Calculated properties

r2SCAN predicts that Sc3Ni2CuAl3 (space group P-62m) has a L* of 81, a CIELAB a* of -1, a b* of 2 and a C* (CIELAB color) of 2.
r2SCAN predicts that Ni3Sn-type CdMg₃ has a minimum Mg–Cd interatomic distance of 3.07 Å.
r2SCAN gives Sn₂AlTi₅ (space group #140) a formation energy of -0.41 eV per atom.
r2SCAN predicts that ScFe2Si2 (space group Pbcm) has a volume of 13.2 Å3/atom. When it is measured, the volume is 13.44 Å³/atom (diffraction).
r2SCAN gives RhRu₃Yb₂Si₄ (space group #115) an average volume of ytterbium atoms by Bader partitioning of 15.1 Å3, an average volume of ruthenium atoms by Bader partitioning of 19.5 Å3, an average volume of rhodium atoms by Bader partitioning of 19.5 Å3 and an average volume of silicon atoms by Bader partitioning of 14.1 Å3.
r2SCAN predicts that Ag₂RhSr₄ (space group #12) has an absorption cross section per particle volume (C_abs/V) for a small sphere immersed in water, 400 to 700 nm of 38 μm²/μm³ and an absorption cross section per particle volume (C_abs/V) for a small sphere immersed in water, 700 to 1350 nm of 7.8 μm²/μm³.
r2SCAN gives Au₂NiCa₈ (space group #12) a principal EFG component V_zz at the Ni site of -1.99 ×10²¹ V/m², an EFG asymmetry (Ni) of 0.14, a Ni NQCC (absolute value) of 7.79 MHz and a position of the highest-frequency peak in the nickel NQR spectrum of 3.91 MHz.
r2SCAN gives Al₃Pd₂CoHf₃ (space group #189) an electronic density of states at the Fermi level N(E_F) of 0.65 per eV per atom.
r²SCAN+rVV10 predicts that Bi₅Co₂Hf₄ (space group #10) has a calculated E_g of 0.00 eV.
r²SCAN+rVV10 predicts that SiH2Cl6 (space group C2/c) has a minimum H–Cl interatomic distance of 1.31 Å and a minimum Si–Cl interatomic distance of 2.02 Å.
r²SCAN+rVV10 predicts that RbCs₄Br₅ (space group #71) has a second-order elastic constant C44 of 2.4 GPa, a second-order elastic constant C55 of 16.4 GPa and a second-order elastic constant C66 of 2.4 GPa.
r2SCAN gives Al₃InPd₄La₂ (space group #115) a La 5d PDOS at E_F (states/eV/La atom) of 1.03, a La 4f PDOS at E_F (states/eV/La atom) of 0.088, a Pd 4d PDOS at E_F (states/eV/Pd atom) of 0.22, an In 5s PDOS at E_F (states/eV/In atom) of 0.036, an In 5p PDOS at E_F (states/eV/In atom) of 0.62 and an Al 3p PDOS at E_F (states/eV/Al atom) of 0.75.